Calculated properties

MgZrGa6 (C2/m), C2/m order by PBEsol → formation energy -0.3 eV/atom
Ga7N2P5 (I-4m2) by PET-OMat-S (machine-learned potential) → formation energy -0.3 eV/atom
Mg2Ni (I4/mcm) by r2SCAN → formation energy -0.1 eV/atom [expt.: Mg2Ni (P6222): formation enthalpy = -51.9 kJ/mol]
TaMn2P2 (I4/mmm) by BLYP → formation energy -0.3 eV/atom
Bi2Sb2Se3Te3 (Imm2) by PET-OMat-S (machine-learned potential) → formation energy 0.0 eV/atom
KLiNb2Se6 (R3) by r2SCAN → formation energy -1.0 eV/atom
BiTe (P6_3/mmc) by PET-OMAD-S (machine-learned potential) → formation energy 0.0 eV/atom [expt.: BiTe (P-3m1): formation enthalpy = -34 kJ/mol (298 K, EMF of concentration cells)]
Sc6AlGaO (P4_2/mmc) by SevenNet-0 (machine-learned potential) → formation energy -1.0 eV/atom
SrAg2Pt (Cmcm) by PET-OMat-S (machine-learned potential) → formation energy -0.4 eV/atom
NiHf (P31m) by r2SCAN+rVV10 (remark: doubtful: it includes the strain energy of another functional's geometry) → formation energy -0.4 eV/atom [expt.: NiHf (Cmcm): formation enthalpy = -96.7 kJ/mol (by direct synthesis calorimetry)]
Ba3Y2MoO9 (P-3m1) by LDA (remark: doubtful: it includes the strain energy of another functional's geometry) → formation energy -3.4 eV/atom
Ru2CoNiAl4 (P4mm) by HSE06 → formation energy -0.7 eV/atom
Ta2VSnSe8 (P3m1) by TM (remark: doubtful: it includes the strain energy of another functional's geometry) → formation energy -0.7 eV/atom
CO2 (Pnma) by rVV10 → formation energy -1.4 eV/atom
V2Ni7 (C2/m) by BLYP (remark: doubtful: it includes the strain energy of another functional's geometry) → formation energy -0.1 eV/atom
SnSe2 (R-3m) by MS-PBEl (remark: doubtful: it includes the strain energy of another functional's geometry) → formation energy -0.3 eV/atom [expt.: SnSe2 (P-3m1): formation enthalpy = -125 kJ/mol (298 K)]
WFe2Pt (I-4m2) by SevenNet-l3i5 (machine-learned potential) → formation energy -0.1 eV/atom
Ag3NbSe2Te2 (Fmm2) by r2SCAN+rVV10+SOC → formation energy -0.2 eV/atom
MgBeSnPbAs4 (P1) by r2SCAN (remark: doubtful: it includes the strain energy of another functional's geometry) → formation energy -0.3 eV/atom
Cs2TiF2Br4 (C2/m) by PET-MAD-S 1.6 (machine-learned potential) → formation energy -2.4 eV/atom
Ti3Se5 (C2/c) by MACE-MPA-0 (machine-learned potential) → formation energy -1.1 eV/atom
PN2F5 (P1) by r2SCAN+D4 → formation energy -2.1 eV/atom
Hf3RhNi2Al3 (P-62m) by HSE06 → formation energy -0.8 eV/atom
VWMoPd (I4mm) by r2SCAN+SOC (remark: doubtful: it includes the strain energy of another functional's geometry) → formation energy 0.0 eV/atom
TiAl3-type VPt3 by PBEsol → formation energy -0.5 eV/atom [expt.: formation enthalpy = -110 kJ/mol (direct synthesis calorimetry at 1473 K)]
MgCrRh4Ga2 (P4/mmm) by HSE06 → formation energy -0.8 eV/atom
Ag6ZnGa (P4/mmm) by HSE06 → formation energy 0.0 eV/atom
YNi2Pb (P6_3/mmc) by optB88-vdW (remark: doubtful: it includes the strain energy of another functional's geometry) → formation energy -0.3 eV/atom
BaNa2GeSSe3 (P1) by HSE06 → formation energy -1.3 eV/atom
Mg2Zr2PdPtIn2 (P-4m2) by PBEsol → formation energy -0.5 eV/atom
Mg2FeTaN4 (P2/m) by BEEF-vdW (remark: not the ground state; doubtful: it includes the strain energy of another functional's geometry) → formation energy -0.7 eV/atom
Gd3Pt2In3 (P-62m) by SevenNet-0 (machine-learned potential) → formation energy -0.9 eV/atom